First-principles data

[AM05] vacancy-ordered double perovskite Cl₆Rb₂Sn (Fm3̄m, No. 225), +1.5% uniaxial strain along [110]: volume per atom = 30.7 Å3/atom; vs expt.: unstrained Cl6Rb2Sn (Fm-3m): volume = 28.94 Å³/atom (diffraction)
[CHGNet 0.3.0 (machine-learned potential)] ordered Cd₀.₅Hg₀.₅Te (P4̄m2, No. 115) (remark: without LO-TO splitting): highest Γ-point phonon frequency = 127 1/cm
[DFT-PBEsol] SSeTeZn₃ (P3m1, No. 156): volume per atom = 23.1 Å3/atom
[DFT-r2SCAN] ordered CdSe₀.₂₅Te₀.₇₅ (Pmm2, No. 25), -3% biaxial strain in the (100) plane: m_e* = 0.09 mₑ
[MACE-MPA-0 (machine-learned potential)] MgZnW2O8 (P2), +1% biaxial strain in the (001) plane: ΔE vs. the undeformed cell = 1.561 meV/atom, half-trace of the in-plane stress tensor (compression negative) = 2.071 GPa
[SevenNet-l3i5 (machine-learned potential)] Ba₂O₆SeTe (Pm, No. 6): B_0 = 38 GPa
[DFT-HSE06] As₅Ga₃In₃Sb (Pm, No. 6), +1.5% shear strain between [001] and [010] (remark: doubtful: the gap is so narrow that the bands may be crossed or inverted): theoretical bandgap energy = 0.13 eV
[DFT-PBEsol] zincblende Si₀.₅Ge₀.₅ (F4̄3m, No. 216): G_VRH = 57.50 GPa, polycrystalline Young's modulus (Hill) = 139.5 GPa, ΔE (vs. I4̄m2 phase) = 0.00 meV/atom